Computed values

Q: What does DFT-r2SCAN give for the neutral point defect V_Sn (site 1 of 2) in Fe₃Sn₄ in #12 (supercell of 28 atoms, under iron-rich conditions) (remark: doubtful: it includes the strain energy of another functional's geometry)?
A: The defect formation energy is 1.9 eV.

Task: estimate the r2SCAN+rVV10 result for a neutral Si-on-W antisite (15-fold site) in W9NiSi6 in C2 (32-atom cell).
Answer: D(E) averaged from about 0.4 eV below to about 0.4 eV above EF 0.465 states/eV per atom

Task: estimate the optB88-vdW result for the point defect Si_In in InGaF₆ in #148 (sublattice concentration 1/4) (remark: doubtful).
Answer: total magnetization of the cell 0.000 μB and largest atomic spin magnetic moment 0.000 μB

Task: estimate the DFT-r2SCAN result for Pb₂SeTe(110) in #129 (9.4 Å slab).
Answer: computed electronic band gap 1.0 eV
In experiments on bulk PbSe0.5Te0.5 (alloy, Fm-3m), the band gap is 0.3 eV (300 K, optical gap).

Task: estimate the DFT-PBEsol result for the point defect Ti_Co in D019 WCo₃ in #194 (sublattice concentration 1/18).
Answer: cell parameter a 5.086 angstrom, lattice parameter c 4.080 angstrom, average of the 12 shortest interatomic distances from the doping site 2.572 angstrom and volume change per atom 2.182 %

Task: estimate the DFT-PBEsol result for In₂CoNiSb₂ in #160.
Answer: B0 102 GPa

Task: estimate the PET-OMAD-S (machine-learned potential) result for the neutral point defect V_Zn (next to 6 Al and 3 Mg) in MgZnAl in #157 (27-atom supercell, referenced to the pure elements).
Answer: defect formation energy 0.8 eV

Q: What does DFT-PBEsol give for a neutral Ta vacancy (next to 7 Pt, 1 Rh and 4 Ta) in Ta6RhPt5 in Immm (36-atom cell)?
A: The D(E) averaged from about 0.4 eV below to about 0.4 eV above EF is 0.647 states/eV per atom.

Q: What does HSEsol give for the (110) surface of ZrAu2Al in Fm-3m (4.6 Å film)?
A: The D(E) averaged from about 0.2 eV below to about 0.2 eV above EF is 0.547 states/eV per atom.

Task: estimate the DFT-r2SCAN result for Zr₃IrCoNiAl₃ in #143.
Answer: D(E) averaged from about 0.4 eV below to about 0.4 eV above EF 0.511 states/eV per atom

Task: estimate the DFT-HSE06 result for Tl₃SbAs₂Te₆ in #12.
Answer: hole effective mass (harmonic mean over directions) 0.212 m_0 and enthalpy of mixing ΔH_mix from the R3̄m end members TlAsTe₂ and TlSbTe₂ 4.849 meV/atom

Q: What does DFT-PBEsol give for OsTlO₃ in #148?
A: The lowest q = 0 optical phonon frequency ν_opt (minus sign if imaginary) is 59.70 1/cm.